First-principles data

Calculations on tetragonal TaVGe (space group No. 139) with HSE12s yield a computed band-gap energy of 0.0 eV. Calculations on Ba4SeTe3 (space group Pmmm) with HSE06 yield a heat of formation of -2.1 eV/atom. With r²SCAN, we obtain for tetragonal LaPdSi (space group No. 109) (uniaxial strain ε = +0.75% along [110]) a computed band-gap energy of 0.0 eV. Calculations on CeCuGe (space group P63/mmc) (-1.6% biaxial strain in the (0001) plane) with PBEsol yield a V/N of 20 Å³ per atom. In experiments on unstrained CeCuGe (P63/mmc), the volume is 21.28 Å³/atom (diffraction). Calculations on L10 VPt with WC yield a DOS near E_F (about ±0.2 eV) of 0.673 states/eV per atom and an average v_F of 4.706 10⁵ m/s. Calculations on cubic Mg₆Zn₂N (space group No. 225) with HSE06 yield a heat of formation of -0.2 eV/atom. With PBEsol, we obtain for tetragonal RhPtAl₂ (space group No. 123) a V/N of 14 Å³ per atom. Calculations on trigonal Sn₃SeTe₂ (space group No. 156) with HSE06 yield a computed lowest direct bandgap of 0.354 eV. With r²SCAN, we obtain for trigonal Ga₂AlN₃ (space group No. 156) a lowest zone-centre optic mode frequency (negative when imaginary) of 128.8 cm^-1, an isotropic average of the lattice thermal conductivity tensor at room temperature of 140.0 W/m-K, a κ_lat ⊥ c at room temperature of 156.5 W/m-K, a c-axis phonon thermal conductivity κ_ph at room temperature of 107.0 W/m-K and a mean phonon thermal conductivity κ_ph at room temperature, excluding phonon-isotope scattering of 156.3 W/m-K. With MGGAC, we obtain for Cs2Li2SSe (space group P4mm) a harmonic mean of the directional hole effective masses of 1.221 mₑ. Calculations on Ca3SeC3 (space group Cmmm) with PBEsol+D4 (remark: without LO-TO splitting) yield a highest-frequency Γ mode without LO–TO splitting of 1684 cm^-1. With PBEsol, we obtain for tetragonal Hf₂WB₂ (space group No. 127) a lowest zone-centre optic mode frequency (negative when imaginary) of 118.6 cm^-1, a basal-plane ρ_e-ph at room temperature of 18.97 micro-ohm cm, a phonon-limited electrical resistivity ρ_c at room temperature of 8.605 micro-ohm cm, an electron-phonon coupling constant λ of 0.330 and an electron mean free path λ (300 K) of 8.831 nm.